Calculated properties

We ran DFT (PBE) on the (11-20) surface plane of silver bismuth sulphide (AgBiS2) (#166) (d_slab = 8.0 Å) and found that its ionization potential (IP) is 4.7 eV.
We ran DFT (r2SCAN) on the (11-20) surface plane of GeSi3 (#160) (11.6 Å layer with hydrogen surface passivation) and found that its ionization potential (IP) is 4.7 eV.
When a sheet of Bi2SbAsSeTe5 (Pm) (2 layers) is calculated with HSE06@PBE (remark: doubtful), the ionization potential (IP) is 5.0 eV.
When the (100) surface plane of Al4As5Ga (#82) (d_slab = 18.0 Å) is calculated with DFT (r2SCAN), the ionization potential (IP) is 5.2 eV.
When a sheet of MgZnCl4 (C2/m) (1 layer) is calculated with PBEsol+D3, the ionization potential (IP) is 8.1 eV.
We ran DFT (LDA) on an atomically thin sheet of r-boron nitride (1-layer-thick film) and found that its ionization potential (IP) is 6.2 eV.
When a neutral tellurium monovacancy (VTe) (site 1 of 4) in a sheet of BiSb3Se2Te4 (20-atom simulation cell) is calculated with DFT (PBE) (remark: doubtful), the ionization potential (IP) is 4.6 eV.
Experiment gives SiO2 (amorphous) an ionisation energy of 9.4 eV. When the (110) surface of stishovite (SiO2) (P42/mnm) (15.0 Å film) is calculated with DFT (r2SCAN), the ionization potential (IP) is 8.3 eV.
When GaTe (C2/m) is measured, the ionisation energy is 4.95 eV. When an atomically thin sheet of gallium monotelluride (GaTe) (#160) (4 monolayers) is calculated with r2SCAN+D3(BJ) (remark: doubtful), the ionization potential (IP) is 4.8 eV.
As measured, GeS (orthorhombic (GeS-type, Pnma)) has an ionisation energy of 5.7 eV (photoemission). We ran rev-vdW-DF2 on a sheet of orthorhombic GeS (Pnma) (3 layers) and found that its ionization potential (IP) is 5.1 eV.
Measurements on GeSe (orthorhombic (GeS-type, Pnma)) find an ionisation energy of 5.47 eV (photoemission). We ran HSE06@PBE on a sheet of alpha-GeSe (Pnma) (1 layer) and found that its ionization potential (IP) is 4.7 eV.
When a sheet of PbBr2 (P63mc) (1 layer) is calculated with HSE06@PBE, the ionization potential (IP) is 7.6 eV.
In the lab, CdSe (phase not stated) shows an ionisation energy of 6.62 eV (single crystal, (110) face, 1x1 surface). When the (110) surface plane of cubic cadmium(II) selenide (#216) (d_slab = 4.3 Å) is calculated with BLYP+D3(BJ), the ionization potential (IP) is 5.4 eV.
We ran HSE06@PBE on an atomically thin sheet of Ge4Se3Te and found that its ionization potential (IP) is 4.7 eV.
We ran DFT (r2SCAN) on the (100) surface plane of GeSi5 (#44) (5.8 Å layer with hydrogen surface passivation) and found that its ionization potential (IP) is 5.0 eV.
When an atomically thin sheet of Bi2Sb4Se6Te3 is calculated with DFT (PBE), the ionization potential (IP) is 5.6 eV.
We ran DFT (LDA) on the (11-20) surface plane of LiNbO3-type zinc tin trioxide (d_slab = 8.0 Å) and found that its ionization potential (IP) is 7.0 eV.
When an atomically thin sheet of BiC2Nb (#160) (1-layer-thick film) is calculated with vdW-DF (remark: doubtful), the ionization potential (IP) is 5.7 eV.
We ran HSE03 on the (10-10) surface plane of Pb3S2Se (#164) (d_slab = 7.3 Å) and found that its ionization potential (IP) is 5.4 eV.
We ran TPSS on the (001) surface of β-TaNO (P21/c) (5.2 Å film) and found that its ionization potential (IP) is 6.4 eV.
We ran DFT (PBE) on the (100) surface plane of GaPSe4 (#82) (d_slab = 12.0 Å) and found that its ionization potential (IP) is 5.8 eV.
When the (001) surface plane of argutite (germanium(IV) oxide) (d_slab = 7.2 Å) is calculated with revTPSS, the ionization potential (IP) is 7.0 eV.
We ran r2SCAN+rVV10 on an atomically thin sheet of Ge2Sb2Se5 (#164) (2 monolayers) and found that its ionization potential (IP) is 5.0 eV.
We ran DFT (LDA) on an atomically thin sheet of S3SeSn2 (#164) (1-layer-thick film) and found that its ionization potential (IP) is 6.6 eV.
We ran DFT (PBE) on the (110) surface plane of dilithium oxide (Li2O) (#225) (d_slab = 8.2 Å) and found that its ionization potential (IP) is 4.8 eV.
We ran PBE0@PBE on a sheet of Hf2ZrSe6 (P-31m) (4 layers) and found that its ionization potential (IP) is 6.2 eV.
We ran DFT (PBE) on the (110) surface of LaTaN2F2 (Cmc21) (3.7 Å film) and found that its ionization potential (IP) is 5.5 eV.
We ran rSCAN on an atomically thin sheet of indium monochloride (InCl) and found that its ionization potential (IP) is 5.5 eV.
We ran hybrid DFT (HSE06) on the (100) surface of ScTaO4 (I-4m2) (3.9 Å film) and found that its ionization potential (IP) is 8.4 eV.
We ran DFT (PBEsol) on the (11-20) surface plane of AlGaInP3 (#156) (d_slab = 4.0 Å) and found that its ionization potential (IP) is 5.7 eV.
We ran DFT (PBEsol) on the (100) surface plane of O4SiSn (#31) (d_slab = 4.5 Å) (remark: doubtful: the cell's symmetry or starting geometry may have kept it from a lower structure) and found that its ionization potential (IP) is 6.8 eV.
When the (11-20) surface plane of beta-copper monochloride (d_slab = 7.6 Å) is calculated with DFT (PBE), the ionization potential (IP) is 5.1 eV.